DFT results

Crystal, Symmetry, Functional, Average volume per atom [Å³/atom], experiment
bismite (bismuth oxide), -, r²SCAN+D4, 16.4, volume = 16.51 Å³/atom (diffraction)
α-sodium metavanadate, -, r²SCAN+D3, 13.5, NaVO3 (Cc): volume = 13.74 Å³/atom (diffraction)
cubic Laves phase PrPt₂, -, r²SCAN, 19.7, volume = 19.09 Å³/atom (diffraction)
Pd2HfIn, Fm-3m, r²SCAN+D3, 17.3, -
monoclinic zinc tungstate, -, revPBE+D3, 11.2, "volume = 11.07 Å³/atom (293 K, diffraction)"
Fe3C-type Pd₃Si, -, vdW-DF2, 16.4, -
HoB2, P6/mmm, revPBE+D3, 11.5, volume = 11.85 Å³/atom (diffraction)
AgAsSe₂, "R3̄m, rhombohedral", vdW-DF-cx, 20.9, volume = 22.54 Å³/atom (diffraction)
Ba₃ClO₁₀P₃, "Pca2₁, orthorhombic", HSEsol, 16.2, "volume = 16.64 Å³/atom (293 K, diffraction)"
alpha-VIr, Cmmm, revTPSS, 13.4, volume = 13.67 Å³/atom (diffraction)
Ba₂BiInSe₅, "Cmc2₁, orthorhombic", PBE+D3, 29.9, "volume = 30.29 Å³/atom (293 K, diffraction)"
C15 HfZn₂, "Fd3̄m, cubic", r²SCAN+D4, 16.0, volume = 16.34 Å³/atom (diffraction)
Ga₄Mn, "Im3̄m, cubic", PBE0, 17.9, -
AgHf, "P4/nmm, tetragonal", PBE, 19.7, -
Li2BeF4, R-3, r²SCAN+D3, 10.5, volume = 10.82 Å³/atom (diffraction)
HoMnO3, P63cm, "r²SCAN+U, at 300 K with vibrations", 12.4, volume = 12.43 Å³/atom (diffraction)